PBE gives VTi2WO8 (space group C222) (uniaxial strain ε = +3.6% along [010]) a density of states within about 0.4 eV of the Fermi energy of 0.516 states/eV per atom, a near-E_F spin polarization of 58.29 % and a largest on-site spin moment of 1.750 μB.
PBE predicts that ScCu2InO4 (space group P-3m1) has a cell volume per atom of 13.8 Å^3/atom.
PBEsol gives TiInP2 (space group P4/mmm) a heat of formation of -0.38 eV/atom.
PBEsol predicts that beta-silicon nitride (at 9 gigapascals) has a theoretical min. direct gap of 4.496 eV. In the lab, Si3N4 (c (cubic), Fd-3m) at ambient pressure shows a band gap of 4.8 eV.
PBEsol gives ZrTiN2 (space group P4/mmm) (+1% uniaxial strain along [001]) a theoretical energy band gap of 0.00 eV.
PBE gives SnGe5Se2Te4 (space group Cm) (uniaxial strain ε = +1% along [001]) an electron effective mass m* of 0.19 m₀.
r2SCAN gives ordered Zr0.75Ti0.25O2 (space group Amm2) (at 12 gigapascals) a cell volume per atom of 10.4 Å^3/atom.
PBEsol predicts that LuInGaAlO6 (space group Cm) has an electron effective mass m* of 0.28 m₀.
WC predicts that CdAg2 (space group I4/mmm) (biaxial ε_∥ = -1.5%, (001) plane) has a density of states within about 0.2 eV of the Fermi energy of 0.289 states/eV per atom.
revPBE predicts that SnCu3 (space group P63/mmc) has a density of states within about 0.2 eV of the Fermi energy of 0.251 states/eV per atom.
PET-OMat-S (machine-learned potential) gives Hf3Si3N8 (space group R3) (remark: without LO-TO splitting) a highest Γ-point phonon frequency of 899 1/cm.
r2SCAN gives titanium monosilicide (space group Cmmm) (biaxially strained by +3% in the (100) plane, cell otherwise fixed) a density of states within about 0.2 eV of the Fermi energy of 0.559 states/eV per atom, a strain energy per atom of 21.69 meV per atom and a ⟨σ_∥⟩ (tension positive) of 8.191 GPa.
GFN1-xTB (tight binding) predicts that TaSi3C4 (space group P3m1) has a bulk elastic modulus of 180 GPa.
GFN1-xTB (tight binding) gives ordered InSb0.25As0.75 (space group P-43m) (biaxial ε_∥ = +1%, (001) plane) a cell volume per atom of 29.9 Å^3/atom.
LDA (VWN) predicts that fct iron platinum (biaxial ε_∥ = +0.5%, (001) plane) has a net magnetization of 1.58 Bohr magnetons per atom. Experiment gives unstrained FePt (P4/mmm) a net moment of 1.7 μB/atom.
LDA predicts that ordered ZrGe0.5Si0.5O4 (space group Cmm2) has a theoretical energy band gap of 2.45 eV.
revPBE+D3(BJ) predicts that barium hexaboride (space group Pm-3m) (biaxial ε_∥ = +1.5%, (111) plane) has a strain energy per atom of 5.082 meV per atom and a ⟨σ_∥⟩ (tension positive) of 4.900 GPa.
r2SCAN+rVV10 predicts that B2 nickel monoaluminide (at 3 gigapascals) has a cell volume per atom of 11.5 Å^3/atom. In experiments on NiAl (Pm-3m) at ambient pressure, the volume is 11.96 Å³/atom (diffraction).
HSE06@PBE gives BYNO (space group Fm-3m) a theoretical min. direct gap of 4.913 eV. In the lab, it shows a band gap of 3.8 eV (powder, diffuse reflectance).
PBEsol predicts that PbCdH3F3 (space group Pmmm) has a heat of formation of -0.73 eV/atom.
PBE predicts that gallium antimonide (space group Immm) has a bulk elastic modulus of 53 GPa. Experimentally, GaSb (F-43m) has a bulk modulus of 56 GPa (polycrystal, 298 K).
PBEsol gives Bi2PdPtSc2 (space group R3m) (lattice parameters set to Y2PtPdBi2 values) an average nearest-neighbor distance of 2.856 Å and an average Sc-site bond length (4 nearest neighbors) of 2.874 Å.
r2SCAN+rVV10 gives AuN2 (space group Fmmm) a density of states within about 0.2 eV of the Fermi energy of 0.608 states/eV per atom and a ⟨v_F⟩ of 3.980 10⁵ m/s.
PBEsol gives Pb6Cd2S3Se5 (space group Pm) a reciprocal of the direction-averaged inverse hole effective mass of 0.254 m₀.
PBEsol predicts that PbCsBrCl2 perovskite (space group P4/mmm) (biaxial ε_∥ = -2%, (100) plane) has a reciprocal of the direction-averaged inverse hole effective mass of 0.133 m₀, a strain energy per atom of 6.726 meV per atom and a ⟨σ_∥⟩ (tension positive) of -1.398 GPa.
PBEsol gives ordered Hf0.5Zr0.5SiO4 (space group I-4m2) a reciprocal of the direction-averaged inverse hole effective mass of 2.362 m₀.
LDA predicts that B2 CoFe (space group Pm-3m) has a density of states within about 0.2 eV of the Fermi energy of 0.830 states/eV per atom, a near-E_F spin polarization of -69.14 % and a largest on-site spin moment of 2.572 μB. In experiments on CoFe (Pm-3m), the ordered moment is 2.9 μB (for Fe, ordered alloy, neutron diffraction and magnetometer).
PBEsol gives ordered TiSi0.75Ge0.25 (space group P2/m) (remark: doubtful: it includes the strain energy of another functional's geometry) a heat of formation of -0.60 eV/atom.
vdW-DF-cx gives Zn2ScAu (space group Fm-3m) an elastic stiffness c44 of 79.27 GPa and a Poisson's ratio (Hill) of 0.331.
PBE predicts that wurtzite SnC (space group P63mc) (remark: without LO-TO splitting) has a highest Γ-point phonon frequency of 615 1/cm.
PBE predicts that Ga3AlN4 (space group Cm) (+3% biaxial strain in the (001) plane, other dimensions held) has a strain energy per atom of 25.08 meV per atom and a ⟨σ_∥⟩ (tension positive) of 11.10 GPa.
r2SCAN predicts that ordered SrHf0.5Zr0.5O3 (space group P21/c) (biaxially strained by +2.4% in the (001) plane, cell otherwise fixed) (remark: doubtful) has a reciprocal of the direction-averaged inverse hole effective mass of 3.715 m₀.